DFT results

SrCaNi5Zn5 [#35] | MACE-MPA-0 (machine-learned potential) (remark: without LO-TO splitting) | maximum zone-center phonon frequency (no LO-TO splitting): 242 1/cm
In2CTe [R3m], +1% biaxial strain in the (0001) plane | PW91 | density of states within about 0.2 eV of the Fermi energy: 0.015 states/eV per atom
Fe2PtNi [Pmmm], on the lattice of Fe2PtPd | SCAN | density of states within about 0.2 eV of the Fermi energy: 0.662 states/eV per atom | avg. Fermi velocity v_F: 4.322 10⁵ m/s | spin polarisation in the vicinity of the Fermi level: -60.34 % | largest single-site spin moment (m_max): 3.162 μB
PbBi2ZrO6 [R32] | MACE-MPA-0 (machine-learned potential) | lowest q = 0 optical phonon frequency ν_opt (minus sign if imaginary): -253.9 1/cm
AlCu [#166], uniaxial [0001] strain of +2.4% | PBEsol | V/N: 13.5 Å³ per atom; vs lab value: unstrained AlCu (C2/m): volume = 14.03 Å³/atom (diffraction)
AgI, isolated sheet | PBEsol | computed smallest valence-to-conduction band gap at the same k-point: 2.050 eV
AlIn3As4 [#215], sheared by +1.5% between the [110] and [001] axes | LAK | computed smallest valence-to-conduction band gap at the same k-point: 0.870 eV
CoNi2Cu [C2/m], -2% biaxial strain in the (001) plane | PBE | density of states within about 0.2 eV of the Fermi energy: 1.016 states/eV per atom | avg. Fermi velocity v_F: 2.685 10⁵ m/s | spin polarisation in the vicinity of the Fermi level: -66.43 % | largest single-site spin moment (m_max): 1.693 μB
MoNbCN [R3m] | PBE (remark: doubtful: it includes the strain energy of another functional's geometry) | formation energy: -0.45 eV per atom
Pb2TiZrO6 [#123] | r2SCANh | computed E_g: 3.39 eV
Cs2NaAuCl6 [I4/mmm] | MACE-MPA-0+D3(BJ) (machine-learned potential) | V/N: 30.3 Å³ per atom
TaW2MoS8 [P-6m2], +0.5% biaxial strain in the (0001) plane | PBE+D3(BJ) | computed E_g: 0.00 eV
Al3As2Sb [#119], I-4m2 configuration | LAK | V/N: 25.8 Å³ per atom
ReMoS2Se2 [#156] | PBE+D3(BJ) | formation energy: -0.56 eV per atom
Ni6ZnAlC2 [P4/mmm] | PBE | lattice parameter a: 3.771 angstrom | lattice parameter c: 7.555 angstrom | crystallographic density D_x: 7.242 g/cm3 | average nearest-neighbor distance: 2.035 angstrom
c-BP | r2SCAN | effective mass of electrons: 0.30 m_0; vs lab value: electron mass = 0.67 m_e (zincblende, 300 K)
LaYAl2O6 [#155], (0001) biaxial strain, ε = +1.2% | PBE | ΔE vs. the undeformed cell: 3.955 meV/atom | mean in-plane normal stress in the tension-positive convention: 5.108 GPa
ScBN2 [R3m] | PBEsol | effective mass of electrons: 1.27 m_0
Bi2Te3 [#166], (0001) biaxial strain, ε = -2.25% | LDA | V/N: 32.5 Å³ per atom; vs lab value: unstrained Bi2Te3 (R-3m): volume = 33.87 Å³/atom (diffraction)
PtAu [#166] | PBE | density of states within about 0.2 eV of the Fermi energy: 0.592 states/eV per atom | avg. Fermi velocity v_F: 6.293 10⁵ m/s
wurtzite BeO [P63mc] | GW (G₀W₀@PBE) | computed smallest valence-to-conduction band gap at the same k-point: 10.38 eV; vs lab value: band gap = 10.59 eV (ground-state structure, not zinc-blende; at Γ)
KLaTa2O6 [#123] | SevenNet-l3i5 (machine-learned potential) | arithmetic mean of the Voigt and Reuss shear moduli: 66.65 GPa | Young's modulus E in the Hill approximation: 178.3 GPa | elastic stiffness coefficient c11: 339.3 GPa | elastic stiffness coefficient c12: 97.25 GPa | elastic stiffness coefficient c13: 97.58 GPa | elastic stiffness coefficient c33: 386.8 GPa
FeSi-type RuSi [P213] | PET-MAD-S 1.6+D3(BJ) (machine-learned potential) (remark: without LO-TO splitting) | maximum zone-center phonon frequency (no LO-TO splitting): 412 1/cm
orthorhombic PtSi [#62], (010) biaxial strain, ε = -2.25% | r2SCAN | distance from Pt to its farthest first-shell neighbor: 2.906 angstrom | ε_zz (z normal to the (010) plane): 2.523 %